Computed values

Calculations on BiKNa2Te3 in P213, #198 with DFT-r2SCAN yield a ΔHf of -0.9 eV atom⁻¹. Calculations on NaSm63 in Fm-3m, #225 (no spin) with DFT-r2SCAN yield a density ρ of 7.26 g/cm3 and a DOS at EF of 1.233 per eV per atom. Calculations on neodymium oxysulphide in P-3m1, #164 with GW (G0W0 from r2SCAN) (remark: 4f levels left out) yield a calculated band gap Eg of 4.6 eV. In the lab, it shows a band gap of 4.28 eV (optical band gap). Calculations on Bi2Ca6S3 in C2/m, #12 with HSE06 with spin-orbit coupling yield a calculated band gap Eg of 0.0 eV. Calculations on the (021) facet of LuN4Pa3 in Cmmm, #65 with DFT-r2SCAN yield a surface energy of 1.7 J m-2. With DFT-r2SCAN, we obtain for the (201) surface of CoSeS in P213 a surface energy of 0.7 J m-2. Calculations on Al2Hf2Ir3LiRu2SiZr in P3m1, #156 with DFT-r2SCAN yield a modulus of rigidity of 107 GPa and a Young's modulus (Y) of 273 GPa. Calculations on the (001) facet of Bi3Mg4Rb4Rh in C2/m, #12 with DFT-r2SCAN yield a r2SCAN molecular adsorption energy of CH4 of -0.09 eV. With AMSET in r2SCAN, we obtain for Ag15Al16InS8Se24 in P1, #1 (temperature: 300, carriers: electrons, doping: 19) an AMSET-calculated electron mobility μe at 300 K of 140 cm2/V·s, an AMSET-predicted Seebeck coefficient α at 300 K for 10¹⁹ cm⁻³ electron doping of -145 μV/K and a maximum n-type power factor at 300 K (AMSET) of 5.9 μW/(cm K²). Calculations on the (110) facet of GdNi7O12 in Im-3, #204 with RPBE yield a H adsorption energy (RPBE) of -1.51 eV, a Cl adsorption energy (RPBE) of -0.03 eV and a DFT-RPBE ΔΔE_ads(H − Cl) of -1.48 eV. With DFT-r2SCAN, we obtain for GeN4SiZn2 in I-4, #82 a net spin moment of 0.0 Bohr magnetons per atom. With DFT-r2SCAN, we obtain for Ni2Si3Ti3 in Cmcm, #63 a net spin moment of 0.0 Bohr magnetons per atom. Calculations on Gd2LuO10Si2Y in P-1, #2 (site: Gd1) with a calculation of Ce³⁺'s light (r2SCAN+U ΔSCF and a learned potential's force constants) yield a Ce³⁺ emission bandwidth at 300 K (each of the two bands) of 366 meV. With DFT-r2SCAN, we obtain for Ag3S4Ta in P-43m, #215 a ΔHf of -0.6 eV atom⁻¹. Calculations on LiO3Te in R3, #146 with r2SCAN+rVV10 yield an average volume per atom of 11 Å3/atom. Calculations on Lu2RaSe4 in Pnma, #62 with DFT-HSE06 yield a calculated band gap Eg of 2.2 eV. With DFT-r2SCAN, we obtain for Li5NbO5 in C2/m, #12 an average volume per atom of 10 Å3/atom. Calculations on H2MgO4Sn in C2/m, #12 with r2SCAN+rVV10 yield a ΔHf of -1.9 eV atom⁻¹. Calculations on Al4CHfSe6 in F-43m, #216 with DFT-r2SCAN yield a net spin moment of 0.0 Bohr magnetons per atom. Calculations on Ge2SbY3 in Pmmn, #59 with DFT-r2SCAN yield a net spin moment of 0.0 Bohr magnetons per atom. Calculations on the (211) facet of Cl2SeTl4 in I-42d, #122 with r2SCAN+rVV10 yield a surface energy of 0.3 J m-2. With DFT-HSE06, we obtain for ScAlV2O6 in R3 a maximum magnetic moment on an individual atom of 1.54 Bohr magnetons, a net magnetization of 0.00 T and an energy advantage of parallel spin alignment over the best alternative arrangement of -9 meV per magnetic atom. Calculations on As20Ga25K9 in P-43m, #215 with r2SCAN+rVV10 yield a ΔHf of -0.4 eV atom⁻¹. With r2SCAN+rVV10, we obtain for the (10-11) facet of AsBO3 in P-3, #147 (remark: perhaps lowered by a distortion) a surface energy of 0.1 J m-2. With DFT-r2SCAN, we obtain for La6AgBi5 in C2/m a ΔHf of -1.1 eV atom⁻¹. With r2SCAN+rVV10, we obtain for lithium indium disulfide in R-3m, #166 a shallow-donor binding energy in the hydrogenic effective-mass approximation of 19.1 meV, an effective Bohr radius of a hydrogenic donor of 17.1 angstrom and an ε_static (point-charge screening) of 21.5. Calculations on O12Sc4Sn3 in P-1, #2 with DFT-r2SCAN yield a ΔHf of -2.9 eV atom⁻¹. Calculations on the (010) facet of AgCr2F7 in Pnma, #62 with DFT-r2SCAN yield a CO adsorption energy with the functional used in this calculation of -1.00 eV and an intramolecular bond distance in adsorbed CO of 1.129 angstrom. With DFT-HSE06, we obtain for Bi9O16V in P4/n, #85 a calculated band gap Eg of 3.6 eV. Calculations on Mn5Pd2 in Immm, #71 with DFT-r2SCAN yield a modulus of rigidity of 52 GPa and a Young's modulus (Y) of 134 GPa. With r2SCAN+rVV10, we obtain for BaSb2Te4 in Cmcm a ΔHf of -0.6 eV atom⁻¹. Calculations on MoO6W in P21/m, #11 with r2SCAN+U+rVV10 yield a ΔHf of -2.0 eV atom⁻¹.